{"formula": "RhTeCl", "case": "neutral Rh vacancy (V_Rh) in a sheet, 36-atom supercell", "xc": "DFT (r2SCAN)", "net spin magnetization integrated over the cell [Bohr magnetons]": 1, "maximum local spin moment [Bohr magnetons]": 0.198}
{"formula": "red lead", "sg": "Pbam, #55", "case": "Ga replacing Pb (Ga_Pb) (site 2 of 2), 1-in-12 replacement", "xc": "MACE-MPA-0 (machine-learned potential)", "substitutional energy [eV]": -0.94}
{"formula": "In2Ga2AlN5", "sg": "C2", "case": "(100) surface, 7.4 Å film", "xc": "hybrid DFT (HSE06)", "CBM depth below vacuum [eV]": 3.32}
{"formula": "Cd3SSe2", "sg": "P63mc", "case": "(10-10) surface, 11.0 Å film", "xc": "DFT (LDA)", "theoretical Eg [eV]": 1.06}
{"formula": "ZrPtPdIn", "sg": "F-43m", "case": "neutral Zr-on-Pt antisite, 32-atom cell, from the pure elements", "xc": "hybrid DFT (HSE06)", "remark": "doubtful: it includes the strain energy of another functional's geometry", "E_form [eV]": 2.92}
{"formula": "lanthanum scandate", "sg": "P-6m2, #187", "xc": "hybrid DFT (HSE06)", "theoretical Eg [eV]": 2.92, "experimental value": "LaScO3 (Pnma): band gap 6.0 eV (onset of optical conductivity)"}
{"formula": "LaY3In2", "sg": "Pmc21", "case": "(110) surface, 9.3 Å film", "xc": "BEEF-vdW", "WF [eV]": 3.65}
{"formula": "yttrium orthoaluminate", "sg": "R-3c, #167", "case": "neutral Al vacancy (V_Al), 40 atoms per supercell, pure elements as reference", "xc": "DFT (LDA)", "remark": "doubtful: it includes the strain energy of another functional's geometry", "E_form [eV]": 13.15}
{"formula": "OsClBr3", "sg": "Cc, #9", "xc": "r²SCAN+rVV10", "lattice constant a [Å]": 7.224, "b-axis lattice constant [Å]": 14.33, "c-axis lattice parameter [Å]": 6.248}
{"formula": "CuCoNiO4", "sg": "Imma, #74", "case": "Cl replacing O (Cl_O) (next to 1 Co, 1 Cu and 2 Ni), 1-in-16 replacement", "xc": "DFT (PBEsol)", "net spin magnetization integrated over the cell [Bohr magnetons]": 0.960, "maximum local spin moment [Bohr magnetons]": 0.430}
{"formula": "Ag5In2Sn", "sg": "Pmmm, #47", "case": "neutral antisite Ag on the Sn sublattice (Ag_Sn), 32-atom supercell", "xc": "DFT (LDA)", "remark": "doubtful: the k-mesh, or the interpolation on it, may be too coarse", "electronic density of states near the Fermi level (within about 0.4 eV) [states/eV per atom]": 0.318}
{"formula": "La2Ni3RhGe4", "sg": "C222", "case": "Bi substituting for Ge (site 1 of 3), 1 in 12", "xc": "HSEsol", "electronic density of states near the Fermi level (within about 0.4 eV) [states/eV per atom]": 0.482}
{"formula": "Sr2ScO3F", "sg": "P4/nmm, #129", "case": "(100)-oriented surface, 4.0 Å slab", "xc": "r²SCAN+D3(BJ)-ATM", "theoretical Eg [eV]": 3.82, "experimental value": "bulk Sr2ScO3F (K2MgF4-type layered perovskite, I4/mmm): band gap 5.38 eV (powder, diffuse reflectance spectroscopy)"}
{"formula": "Li3PS4", "sg": "Pmn21", "case": "I substituting for S (site 2 of 3), 1 in 16", "xc": "DFT (r2SCAN)", "substitutional energy [eV]": 1.30}
{"formula": "SrIrBN", "sg": "P4/nmm, #129", "case": "(100)-oriented surface, 13.1 Å slab", "xc": "r²SCAN+SOC", "electronic density of states near the Fermi level (within about 0.2 eV) [states/eV per atom]": 0.450}
{"formula": "barium disilicide", "sg": "P4_332, #212", "case": "Mn replacing Si (Mn_Si), 1-in-16 replacement", "xc": "PET-OMat-S (machine-learned potential)", "substitutional energy [eV]": 0.65}
{"formula": "Hf2TiS2Se4", "sg": "P-3m1, #164", "case": "neutral antisite Ti on the Hf sublattice (Ti_Hf), 36-atom supercell", "xc": "DFT (r2SCAN)", "remark": "doubtful: the average over energy may be far from the value at the Fermi level itself, and can even change the other way", "electronic density of states near the Fermi level (within about 0.4 eV) [states/eV per atom]": 0.219}
{"formula": "HfTa2Mn3", "case": "thin film exposing the (110) face, ~9 Å thick, outermost Mn replaced by Re", "xc": "DFT (r2SCAN)", "WF [eV]": 4.93}
{"formula": "LaY2Cu2Al7", "sg": "C2/m, #12", "case": "neutral Cu self-interstitial (Cu_i), 36 atoms per supercell, pure elements as reference", "xc": "DFT (r2SCAN)", "E_form [eV]": 2.33}
{"formula": "Ba4GaTaO8", "sg": "Cmmm, #65", "xc": "MACE-MPA-0 (machine-learned potential)", "B0 [GPa]": 94}
{"formula": "Y3TaPt12", "sg": "P4/mmm, #123", "case": "neutral Y vacancy (V_Y) (site 1 of 2), 32-atom supercell", "xc": "r²SCAN+SOC", "electronic density of states near the Fermi level (within about 0.4 eV) [states/eV per atom]": 0.593}
{"formula": "Sc5Pd4Al", "sg": "P4/mmm", "xc": "DFT (PBEsol)", "B0 [GPa]": 111}
{"formula": "Ni2CuIn", "sg": "I4/mmm, #139", "xc": "SevenNet-0 (machine-learned potential)", "B0 [GPa]": 155}
{"formula": "GaS", "sg": "R-3m", "case": "Fe substituting for S, 1 in 26", "xc": "r²SCAN+rVV10", "remark": "doubtful", "substitutional energy [eV]": 4.56}